Computed values

Calculations on Nb3Mo5 (space group Fmmm) with r2SCAN meta-GGA yield a volume of 16 Å³ per atom.
Calculations on Se₂S (space group No. 5) (ε_biax = -0.5% in the (010) plane) with HSE06+D3 yield a volume of 29 Å³ per atom.
With r2SCAN meta-GGA, we obtain for HfPt₂Si₂ (space group No. 139) a volume of 16 Å³ per atom.
Calculations on Ba₂CuNiO₄ (space group No. 12) (ε_biax = -3% in the (001) plane) with DFT (PBEsol) yield a volume of 15 Å³ per atom.
With r2SCAN+D3(BJ), we obtain for InSbS3 (space group C2/m) (-1% biaxial strain in the (100) plane) a volume of 24 Å³ per atom.
Calculations on Zn₆PbS₆Se (space group No. 160) with r2SCAN meta-GGA yield a volume of 22 Å³ per atom.
Calculations on Hf₃Fe₂CoPt₆ (space group No. 12) with MACE-MPA-0 (machine-learned potential) yield a volume of 15 Å³ per atom.
Calculations on Zn₃Te₂Cl₂ (space group No. 199) with PET-MAD-S 1.6 (machine-learned potential) yield a volume of 26 Å³ per atom.
With r2SCAN meta-GGA, we obtain for open-framework Si (Si24) (uniaxial [010] strain of +1.6%) a volume of 22 Å³ per atom. As measured, unstrained Si (Fd-3m) has a volume of 20.02 Å³/atom (298 K, diffraction).
With SCAN+rVV10, we obtain for CdSnTeO₆ (space group No. 149) a volume of 13 Å³ per atom.
Calculations on V2In (space group I4/mmm) with PET-OMat-S (machine-learned potential) yield a volume of 16 Å³ per atom.
Calculations on CsBrCl₂ (space group No. 166) with DFT-LDA yield a volume of 29 Å³ per atom.
Calculations on SrPbSn₂O₆ (space group No. 44) with MACE-MPA-0 (machine-learned potential) yield a volume of 14 Å³ per atom.
With DFT (PBEsol), we obtain for In2Al3GaP6 (space group P1) a volume of 22 Å³ per atom.
With DFT (PBEsol), we obtain for LiBrF₂ (space group No. 166) a volume of 15 Å³ per atom.
With DFT (PBEsol), we obtain for YRhC₂ (space group No. 38) (uniaxial [010] strain of +2%) a volume of 13 Å³ per atom.
Calculations on Cd₂Zn₂S₃Se (space group No. 35) (uniaxial [010] strain of +3.6%) with BEEF-vdW yield a volume of 25 Å³ per atom.
Calculations on ZrTaAlC (space group P-3m1) with r2SCAN meta-GGA yield a volume of 16 Å³ per atom.
With r2SCAN+SOC, we obtain for YNb2Ru3 (space group P4/mmm) a volume of 17 Å³ per atom.
With r2SCAN+rVV10, we obtain for LiAuSn (space group No. 194) a volume of 19 Å³ per atom. In experiments on LiAuSn (P63/mmc), the volume is 19.01 Å³/atom (diffraction).
Calculations on In₄BiSb₃ (space group No. 215) (uniaxial [001] strain of +0.8%) with r2SCAN meta-GGA yield a volume of 36 Å³ per atom.
Calculations on YNi₄Si (space group No. 65) with MS1 yield a volume of 13 Å³ per atom.
Calculations on PbSnSTe (space group No. 11) with PET-MAD-S 1.6 (machine-learned potential) yield a volume of 31 Å³ per atom.
With r2SCAN+rVV10+SOC, we obtain for MgPo (space group No. 216) a volume of 37 Å³ per atom.
With DFT (PBEsol), we obtain for HfZr2Co3Zn3In3 (space group Imm2) (+0.5% biaxial strain in the (001) plane) a volume of 16 Å³ per atom.
With LAK, we obtain for Ba2ZnIn (space group P4/mmm) a volume of 40 Å³ per atom.
Calculations on Pb₂Ge₃C (space group No. 44) with HSE06 hybrid DFT yield a volume of 24 Å³ per atom.
With HSE06 hybrid DFT, we obtain for In₆TeS₁₂ (space group No. 148) (remark: doubtful: it relaxed to a cell whose proportions differ from the given one's by over 8%) a volume of 25 Å³ per atom.
Calculations on NaBiS₂ (space group No. 160) with r2SCAN meta-GGA yield a volume of 24 Å³ per atom.
With PET-OMAD-S (machine-learned potential), we obtain for Cs₂Al₂As₂S (space group No. 12) a volume of 29 Å³ per atom.
With r2SCAN meta-GGA, we obtain for InB₃N₂As₂ (space group No. 156) a volume of 12 Å³ per atom.
With r2SCAN+SOC, we obtain for Sr₂ZrTiN₄ (space group No. 99) a volume of 16 Å³ per atom.